DFT results

At the r2SCAN level, a (10-10) slab of GaN (gallium(III) nitride) (11.0 Å thick film) (remark: doubtful: it includes the strain energy of another functional's geometry) shows a surface energy of 1.86 J/m^2.
At the r2SCAN level, the neutral N vacancy (V_N) (site 6 of 6) in ZnAl6SiN8 [Pm] (32-site supercell) shows a calculated widest gap in the density of states around EF of 2.218 eV and a calculated energy separation between the highest filled and lowest empty states of 0.826 eV.
At the PBEsol level, a (0001) thin film of Ru (ruthenium metal) (approx. thickness 8 Å, Ir instead of the outermost Ru) shows a density of electronic states g(E) within roughly 0.2 eV on either side of the Fermi level of 0.898 states/eV per atom.
At the rVV10 level, a sheet of PbSnSe2Te [R3m] (3 layers) shows a density of electronic states g(E) within roughly 0.2 eV on either side of the Fermi level of 0.430 states/eV per atom.
According to PBE, a (11-20) slab of Ca2N (calcium subnitride) [R-3m] (9.0 Å thick film) has a vacuum work function of 2.34 eV. In experiments on Ca2N (R-3m), the work function is 3.5 eV (photoemission).
According to r2SCAN, the neutral Si vacancy (V_Si) (site 4 of 4) in ordered Zr0.5Ti0.5Si2 [Amm2] (54-atom host supercell, chemical potentials taken from the elemental phases) (remark: doubtful: it includes the strain energy of another functional's geometry) has a defect formation enthalpy ΔHf of 1.35 eV.
At the rev-vdW-DF2 level, CsLi2AuS2 [C2/m] shows a calculated band gap of 2.48 eV.
At the LDA level, MgAs2O6 [C2/m] (remark: doubtful: it includes the strain energy of another functional's geometry) shows a formation energy of -1.70 eV/atom.
At the r2SCAN level, GaAlBiAs [I212121] (remark: doubtful: it includes the strain energy of another functional's geometry) shows a GaAlBi2–GaAlAs2 mixing energy (P-4m2 endmembers as reference) of 33.62 meV/atom.
According to LDA, a neutral B vacancy in NaPt3B [P6/mmm] (30-atom cell, from the pure elements) (remark: doubtful: it includes the strain energy of another functional's geometry) has a defect formation enthalpy ΔHf of 2.33 eV.
According to PBEsol, a (11-20) film of TiO (about 8 Å thick, with Sn for the outermost Ti) has a vacuum work function of 3.81 eV.
According to PBE, a (10-10) slab of alpha-zirconium (5.5 Å thick film) has a density of electronic states g(E) within roughly 0.4 eV on either side of the Fermi level of 1.726 states/eV per atom.
At the PBE level, LaOH [P4/nmm] shows a calculated widest gap in the density of states around EF of 2.429 eV and a calculated energy separation between the highest filled and lowest empty states of 2.429 eV.
At the PBEsol level, a (1 1 0) slab of ordered PbSe0.5Te0.5 [Pmc21] (9.5 Å thick film) shows an average nearest-neighbor distance of 2.969 angstrom, a film thickness (nucleus to nucleus) of 6.426 angstrom and a shortest interatomic distance of 2.859 angstrom.
At the PBE level, the neutral vanadium vacancy (Vac_V) in Cr2VO4 [Fd-3m] (28-site supercell) shows a density of electronic states g(E) within roughly 0.4 eV on either side of the Fermi level of 0.232 states/eV per atom, a spin polarization near EF of 73.12 %, a net spin magnetic moment per cell of 30.9 μ_B and a largest local magnetic moment (spin contribution) of 2.925 μ_B.
According to r2SCAN, CuO (copper(II) oxide) [P42/mmc] has a density of electronic states g(E) within roughly 0.4 eV on either side of the Fermi level of 0.567 states/eV per atom.